First-principles data

At the GGA-PBE level, tetragonal Au2CdGeSe4 (I-42m) shows a density of 6.869 g/cm³, a mean distance to the nearest neighbour of 2.530 Å, a lattice constant a of 6.016 Å, a lattice constant c of 11.95 Å and a mean distance from the Au site to its 4 nearest neighbours of 2.615 Å.
At the GGA-PBEsol level, monoclinic Sr2HfMoN4 (C2/m) shows a density of 8.014 g/cm³, a mean distance to the nearest neighbour of 2.261 Å, a lattice constant a of 11.76 Å, a lattice constant b of 3.220 Å, a lattice constant c of 5.605 Å and a β of the conventional cell of 99.17 °.
At the rev-vdW-DF2 level, monoclinic ZrPtSSe3 (Pm) shows a density of 6.911 g/cm³, a mean distance to the nearest neighbour of 2.524 Å, a lattice constant a of 6.077 Å, a lattice constant b of 3.719 Å, a lattice constant c of 11.84 Å and a β of the conventional cell of 94.01 °.
According to GGA-PBEsol, Zn4CdS5 (I-4m2) has a density of 4.379 g/cm³, a mean distance to the nearest neighbour of 2.344 Å, a lattice constant a of 3.842 Å, a lattice constant c of 27.45 Å and a mean distance from the Zn site to its 4 nearest neighbours of 2.328 Å.
According to GGA-PBEsol, NaSbTe2 (P4/mmm) has a density of 5.671 g/cm³, a mean distance to the nearest neighbour of 3.052 Å, a lattice constant a of 4.381 Å, a lattice constant c of 6.103 Å and a shortest distance from Na to another atom of 3.052 Å. Measurements on NaSbTe2 (cubic, Fm-3m) find a density of 5.24 g/cm³ (calculated from lattice parameters; quenched, metastable).
At the GGA-PBE level, In3AsSb2 (Imm2) shows a density of 5.379 g/cm³, a mean distance to the nearest neighbour of 2.749 Å, a lattice constant a of 4.593 Å, a lattice constant b of 13.77 Å, a lattice constant c of 6.474 Å and a mean distance from the In site to its 4 nearest neighbours of 2.811 Å.
According to r2SCAN meta-GGA, monoclinic Pb3Nb2SnO9 (Cm) has a density of 7.794 g/cm³, a mean distance to the nearest neighbour of 2.054 Å, a lattice constant a of 10.58 Å, a lattice constant b of 5.677 Å, a lattice constant c of 7.711 Å and a β of the conventional cell of 100.2 °.
At the DFT-LDA level, cubic ScGa3C (Pm-3m) shows a density of 5.698 g/cm³, a mean distance to the nearest neighbour of 2.309 Å, a lattice constant a of 4.265 Å and a mean distance from the Ga site to its 2 nearest neighbours of 2.132 Å.
At the GGA-PBEsol level, rhombohedral YGaAl2O6 (R3) shows a density of 5.118 g/cm³, a mean distance to the nearest neighbour of 1.933 Å, a lattice constant a of 5.104 Å, a lattice constant c of 13.31 Å and a mean distance from the Y site to its 6 nearest neighbours of 2.283 Å.
At the GGA-PBE level, orthorhombic HfZrS4 (Pmmn) shows a density of 5.338 g/cm³, a mean distance to the nearest neighbour of 2.541 Å, a lattice constant a of 4.393 Å, a lattice constant b of 4.396 Å, a lattice constant c of 12.82 Å and a mean distance from the S site to its 2 nearest neighbours of 2.541 Å.
At the GGA-PBE level, TiO2(B) (C2/m) shows a density of 3.620 g/cm³, a mean distance to the nearest neighbour of 1.866 Å, a lattice constant a of 12.29 Å, a lattice constant b of 3.763 Å, a lattice constant c of 6.627 Å and a β of the conventional cell of 107.0 °. When TiO2 (C2/m) is measured, the density is 3.73 g/cm³ (TiO2(B), monoclinic) and a = 12.179, b = 3.741, c = 6.525 Å (powder, diffraction, on the paper's own axes).
According to r2SCAN meta-GGA, orthorhombic Mg2Pb2SeTe3 (Fmm2) has a density of 5.034 g/cm³, a mean distance to the nearest neighbour of 2.774 Å, a lattice constant a of 9.156 Å, a lattice constant b of 9.594 Å, a lattice constant c of 13.89 Å and a mean distance from the Pb site to its 4 nearest neighbours of 3.093 Å.
According to r2SCAN meta-GGA, tetragonal GeSc2S2Te2 (I-4m2) has a density of 4.530 g/cm³, a mean distance to the nearest neighbour of 2.720 Å, a lattice constant a of 5.547 Å, a lattice constant c of 11.48 Å and a mean distance from the Sc site to its 6 nearest neighbours of 2.763 Å.
According to PBE+D3(BJ), rhombohedral NbSSe (R3m) has a density of 5.737 g/cm³, a mean distance to the nearest neighbour of 2.506 Å, a lattice constant a of 3.360 Å, a lattice constant c of 18.12 Å and a mean distance from the Nb site to its 6 nearest neighbours of 2.530 Å.
According to rVV10, NiO (P4/nmm) has a density of 5.734 g/cm³, a mean distance to the nearest neighbour of 1.921 Å, a lattice constant a of 3.762 Å, a lattice constant c of 3.057 Å and a mean distance from the Ni site to its 4 nearest neighbours of 1.921 Å. Experiment gives NiO (NaCl type, Fm-3m) a density of 6.8 g/cm³ (pycnometry).
At the GGA-PBE level, orthorhombic Sn3Se2Te (Immm) shows a density of 6.048 g/cm³, a mean distance to the nearest neighbour of 3.038 Å, a lattice constant a of 4.355 Å, a lattice constant b of 6.190 Å, a lattice constant c of 13.07 Å and a mean distance from the Sn site to its 6 nearest neighbours of 3.087 Å.
At the GGA-PBE level, zinc-blende ZnS (F-43m) (+1.6% [001] uniaxial strain) shows a density of 3.992 g/cm³, a mean distance to the nearest neighbour of 2.361 Å, a shortest distance from S to its first shell of neighbours of 2.361 Å, a longest distance from S to its first shell of neighbours of 2.361 Å and a mean transverse strain of -0.580 %. When unstrained ZnS (sphalerite, F-43m) is measured, the density is 4.079 g/cm³.
According to GGA-PBEsol, Ba4As3 (I-43d) (-4.5% uniaxial strain along [001]) has a density of 5.542 g/cm³, a mean distance to the nearest neighbour of 3.191 Å, a shortest distance from Ba to its first shell of neighbours of 3.169 Å, a longest distance from Ba to its first shell of neighbours of 3.828 Å and a mean transverse strain of 1.116 %.
At the GGA-PBE level, ZrVSi2 (Pmmm) shows a density of 5.284 g/cm³, a mean distance to the nearest neighbour of 2.652 Å, a lattice constant a of 3.631 Å, a lattice constant b of 3.867 Å, a lattice constant c of 4.439 Å and a mean distance from the Zr site to its 12 nearest neighbours of 2.821 Å.
At the GGA-PBEsol level, orthorhombic Co3Pd3In2Sn2 (Pmm2) shows a density of 9.491 g/cm³, a mean distance to the nearest neighbour of 2.541 Å, a lattice constant a of 4.268 Å, a lattice constant b of 5.272 Å, a lattice constant c of 7.490 Å and a mean distance from the Sn site to its 9 nearest neighbours of 2.699 Å.
According to r2SCAN meta-GGA, cubic NiSc (Pm-3m) (+1.5% equibiaxial strain in (001)) has a density of 5.426 g/cm³, a mean distance to the nearest neighbour of 2.742 Å, a shortest distance from Sc to its first shell of neighbours of 2.742 Å, a longest distance from Sc to its first shell of neighbours of 2.742 Å and a strain normal to the (001) plane of -1.556 %.
At the PBE+D3(BJ) level, hexagonal ZrSSe (P-6m2) shows a density of 4.879 g/cm³, a mean distance to the nearest neighbour of 2.640 Å, a lattice constant a of 3.599 Å, a lattice constant c of 12.28 Å and a mean distance from the Zr site to its 6 nearest neighbours of 2.640 Å.
At the GGA-PBEsol level, tetragonal NaLiHgTe2 (P-4m2) shows a density of 5.352 g/cm³, a mean distance to the nearest neighbour of 2.897 Å, a lattice constant a of 4.737 Å, a lattice constant c of 6.715 Å and a mean distance from the Li site to its 8 nearest neighbours of 3.144 Å.
According to GGA-PBE, orthorhombic La4N2Te3 (Pnnm) has a density of 5.892 g/cm³, a mean distance to the nearest neighbour of 2.703 Å, a lattice constant a of 7.785 Å, a lattice constant b of 16.61 Å, a lattice constant c of 4.213 Å and a mean distance from the Te site to its first shell of neighbours of 3.300 Å.
At the GGA-PBEsol level, tetragonal TiWNi2 (P4/mmm) shows a density of 11.26 g/cm³, a mean distance to the nearest neighbour of 2.627 Å, a lattice constant a of 2.636 Å, a lattice constant c of 7.412 Å and a mean distance from the Ni site to its 13 nearest neighbours of 2.713 Å.
According to GGA-PBE, orthorhombic TiVMn (Imma) has a density of 6.179 g/cm³, a mean distance to the nearest neighbour of 2.556 Å, a lattice constant a of 4.847 Å, a lattice constant b of 5.002 Å, a lattice constant c of 6.816 Å and a mean distance from the Ti site to its 16 nearest neighbours of 2.899 Å.
At the GGA-PBE level, α-PbO2-type SnO2 (Pbcn) shows a density of 6.811 g/cm³, a mean distance to the nearest neighbour of 2.059 Å, a lattice constant a of 4.778 Å, a lattice constant b of 5.810 Å, a lattice constant c of 5.293 Å and a mean distance from the Sn site to its 6 nearest neighbours of 2.091 Å. In experiments on SnO2 (Pbcn), a = 4.714, b = 5.727, c = 5.214 Å (powder, X-ray diffraction, on the paper's own axes). In experiments on SnO2 (tetragonal, P42/mnm), the density is 6950 kg/m³ (293 K).
At the GGA-PBEsol level, CdZnTe2 (P-4m2) shows a density of 5.854 g/cm³, a mean distance to the nearest neighbour of 2.678 Å, a lattice constant a of 4.415 Å, a lattice constant c of 6.302 Å and a mean distance from the Cd site to its 4 nearest neighbours of 2.785 Å.
At the GGA-PBEsol level, tetragonal Ba6VSiO10 (I-42m) shows a density of 5.802 g/cm³, a mean distance to the nearest neighbour of 2.150 Å, a lattice constant a of 7.262 Å, a lattice constant c of 11.54 Å and a mean distance from the V site to its 4 nearest neighbours of 1.775 Å.
According to r2SCAN meta-GGA, rhodochrosite (manganese carbonate) (R-3c) has a density of 3.739 g/cm³, a mean distance to the nearest neighbour of 1.470 Å, a lattice constant a of 4.774 Å, a lattice constant c of 15.52 Å and a mean distance from the Mn site to its 6 nearest neighbours of 2.184 Å. As measured, it has a density of 3.7 g/cm³ (rhodochrosite, at STP) and a = 4.777, c = 15.664 Å (rhodochrosite).
According to r2SCAN meta-GGA, cubic Nb3Ir (Pm-3n) (+2.4% equibiaxial strain in (001)) has a density of 11.08 g/cm³, a mean distance to the nearest neighbour of 2.667 Å, a shortest distance from Ir to its first shell of neighbours of 2.862 Å, a longest distance from Ir to its first shell of neighbours of 2.946 Å and a strain normal to the (001) plane of -1.303 %. Experiment gives unstrained Nb3Ir (Pm-3n) a density of 11.52 g/cm³.
At the GGA-PBEsol level, rock-salt ScSb (Fm-3m) shows a density of 5.650 g/cm³, a mean distance to the nearest neighbour of 2.904 Å, a lattice constant a of 5.809 Å and a mean distance from the Sc site to its 6 nearest neighbours of 2.904 Å. Experimentally, it has a = 5.859 Å (NaCl type).